{"formula": "YSc2Pd4Zn intermetallic", "sg": "R-3m, no. 166", "case": "In dopant on a Zn site, 1-in-4 replacement", "xc": "GAM", "density of states within about 0.4 eV of the Fermi energy [states/eV per atom]": 0.724}
{"formula": "rutile ruthenium dioxide", "case": "P dopant on a Ru site, 25% P doping", "xc": "optB88-vdW", "density of states within about 0.4 eV of the Fermi energy [states/eV per atom]": 0.373}
{"formula": "SiSn", "sg": "I-4m2", "case": "Ge substituting for Sn (next to 4 Sn), 10% Ge", "xc": "DFT (LDA)", "density of states within about 0.4 eV of the Fermi energy [states/eV per atom]": 0.064}
{"formula": "WIr7 intermetallic", "sg": "Fm-3m, no. 225", "xc": "vdW-DF-C09", "density of states within about 0.4 eV of the Fermi energy [states/eV per atom]": 0.735}
{"formula": "Cs2NbBr2I4", "sg": "I4/mmm", "case": "neutral Br interstitial, 36-atom cell", "xc": "OFR2", "density of states within about 0.4 eV of the Fermi energy [states/eV per atom]": 0.726}
{"formula": "Mn3Fe9Co2Ni intermetallic", "sg": "Cm, no. 8", "xc": "DFT (r2SCAN)", "density of states within about 0.4 eV of the Fermi energy [states/eV per atom]": 0.752, "spin polarization around the Fermi energy [%]": -57.25, "largest single-site spin moment (m_max) [Bohr magnetons]": 3.470}
{"formula": "HfTaFe2Ga10 intermetallic", "sg": "I4/mmm, no. 139", "xc": "TASK", "density of states within about 0.4 eV of the Fermi energy [states/eV per atom]": 0.369}
{"formula": "tungsten diarsenide", "sg": "C2/m, no. 12", "case": "Li dopant on a W site, 1-in-12 replacement", "xc": "DFT (PBEsol)", "density of states within about 0.4 eV of the Fermi energy [states/eV per atom]": 0.371}
{"formula": "Hf2GaAl3 intermetallic", "sg": "R-3m, no. 166", "case": "neutral Hf antisite on the Ga site, 24-atom simulation cell", "xc": "r2SCAN+SOC", "density of states within about 0.4 eV of the Fermi energy [states/eV per atom]": 0.424}
{"formula": "Hf2MoN3", "sg": "P-6m2", "xc": "rev-vdW-DF2", "density of states within about 0.4 eV of the Fermi energy [states/eV per atom]": 0.542}
{"formula": "TiMnFe4 intermetallic", "sg": "F-43m, no. 216", "case": "neutral Fe vacancy, 24-atom simulation cell", "xc": "DFT (r2SCAN)", "remark": "doubtful", "density of states within about 0.4 eV of the Fermi energy [states/eV per atom]": 0.641, "spin polarization around the Fermi energy [%]": -34.91, "total magnetic moment per cell [Bohr magnetons]": 45.6, "largest single-site spin moment (m_max) [Bohr magnetons]": 3.699}
{"formula": "In5Sn2Bi5", "sg": "C2/m", "case": "Ge substituting for Bi (12-fold site), 1 in 15", "xc": "WC", "density of states within about 0.4 eV of the Fermi energy [states/eV per atom]": 0.510}
{"formula": "L12 TiPt3", "sg": "Pm-3m", "case": "Bi substituting for Pt, 1 in 24", "xc": "optB86b-vdW", "density of states within about 0.4 eV of the Fermi energy [states/eV per atom]": 0.933}
{"formula": "La4GePTe2", "sg": "P2/m, no. 10", "xc": "DFT (PBEsol)", "density of states within about 0.4 eV of the Fermi energy [states/eV per atom]": 0.341}
{"formula": "TaNb5Ir2", "sg": "P-4m2", "case": "neutral Ir-on-Ta antisite, 32-atom cell", "xc": "optB88-vdW", "density of states within about 0.4 eV of the Fermi energy [states/eV per atom]": 0.796}
{"formula": "CaPdIn5 intermetallic", "sg": "P4/mmm, no. 123", "case": "neutral N interstitial, 28-atom simulation cell", "xc": "rev-vdW-DF2", "density of states within about 0.4 eV of the Fermi energy [states/eV per atom]": 0.380}
{"formula": "ScAg5 intermetallic", "sg": "P4/mmm, no. 123", "case": "Zn dopant on an Ag site (next to 9 Ag and 1 Sc), 1-in-20 replacement", "xc": "DFT (PBEsol)", "density of states within about 0.4 eV of the Fermi energy [states/eV per atom]": 0.441}
{"formula": "L12 FePt3", "xc": "DFT (r2SCAN)", "remark": "not the ground state", "density of states within about 0.4 eV of the Fermi energy [states/eV per atom]": 0.799, "spin polarization around the Fermi energy [%]": -32.39, "largest single-site spin moment (m_max) [Bohr magnetons]": 3.584, "measured": "ordered moment 3.3 μB (for Fe, neutron diffraction)"}
{"formula": "vanadium tungsten molybdenum silicide VW2MoSi8", "sg": "P4/mmm, no. 123", "case": "neutral W antisite on the vanadium site, 48-atom simulation cell", "xc": "r2SCAN+SOC", "density of states within about 0.4 eV of the Fermi energy [states/eV per atom]": 0.199}
{"formula": "SnSi6CGe6", "sg": "P1, no. 1", "case": "neutral Ge vacancy (site 2 of 6), 28-atom simulation cell", "xc": "GFN1-xTB (tight binding)", "density of states within about 0.4 eV of the Fermi energy [states/eV per atom]": 0.212}
{"formula": "URuGa intermetallic", "sg": "P31m, no. 157", "xc": "DFT (PBEsol)", "density of states within about 0.4 eV of the Fermi energy [states/eV per atom]": 1.726, "spin polarization around the Fermi energy [%]": 41.01, "largest single-site spin moment (m_max) [Bohr magnetons]": 1.282}
{"formula": "zirconium titanium nitride Zr5TiN6", "sg": "P-3m1, no. 164", "case": "neutral N vacancy (site 1 of 3), 36-atom simulation cell", "xc": "HSEsol", "density of states within about 0.4 eV of the Fermi energy [states/eV per atom]": 0.306}
{"formula": "Mg3ZrIr4", "sg": "P4/mmm", "case": "Pt substituting for Ir, 1 in 16", "xc": "HSEsol", "density of states within about 0.4 eV of the Fermi energy [states/eV per atom]": 0.254}
{"formula": "monoclinic tungsten diphosphide", "case": "neutral interstitial P, 36-atom simulation cell", "xc": "hybrid DFT (HSE06)", "density of states within about 0.4 eV of the Fermi energy [states/eV per atom]": 0.218}
{"formula": "SrAu3Ag2", "sg": "P6/mmm", "xc": "SOGGA", "density of states within about 0.4 eV of the Fermi energy [states/eV per atom]": 0.382}
{"formula": "zirconium titanium selenide ZrTiSe4", "sg": "P2/m, no. 10", "xc": "DFT (r2SCAN)", "density of states within about 0.4 eV of the Fermi energy [states/eV per atom]": 0.178}
{"formula": "Mo2IrRh5 intermetallic", "sg": "Amm2, no. 38", "case": "neutral Mo antisite on the Rh site (site 2 of 3), 32-atom simulation cell", "xc": "DFT (r2SCAN)", "density of states within about 0.4 eV of the Fermi energy [states/eV per atom]": 0.704}
{"formula": "niobium vanadium carbide NbVC", "sg": "C2/m, no. 12", "case": "neutral Nb antisite on the vanadium site, 36-atom simulation cell", "xc": "optPBE-vdW", "density of states within about 0.4 eV of the Fermi energy [states/eV per atom]": 0.606}
{"formula": "titanium niobium oxide TiNbO4", "sg": "Pmma, no. 51", "case": "neutral O vacancy (next to 3 Ti), 24-atom simulation cell", "xc": "DFT (PBEsol)", "density of states within about 0.4 eV of the Fermi energy [states/eV per atom]": 0.555, "spin polarization around the Fermi energy [%]": 9.64, "total magnetic moment per cell [Bohr magnetons]": 1.288, "largest single-site spin moment (m_max) [Bohr magnetons]": 0.146}
{"formula": "lanthanum platinum arsenide LaPtAs", "sg": "P63/mmc, no. 194", "case": "neutral Pt vacancy, 24-atom simulation cell", "xc": "r2SCAN+SOC", "density of states within about 0.4 eV of the Fermi energy [states/eV per atom]": 0.297}
{"formula": "Pt2NiAgCu8", "sg": "P2/m", "case": "neutral Cu-on-Pt antisite, 24-atom cell", "xc": "DFT (r2SCAN)", "density of states within about 0.4 eV of the Fermi energy [states/eV per atom]": 0.462}
{"formula": "WCrO4", "sg": "Cmmm", "case": "Bi substituting for W, 1 in 4", "xc": "BLYP", "remark": "not the ground state", "density of states within about 0.4 eV of the Fermi energy [states/eV per atom]": 0.230, "spin polarization around the Fermi energy [%]": 45.00, "total magnetic moment per cell [Bohr magnetons]": 13.04, "largest single-site spin moment (m_max) [Bohr magnetons]": 2.816}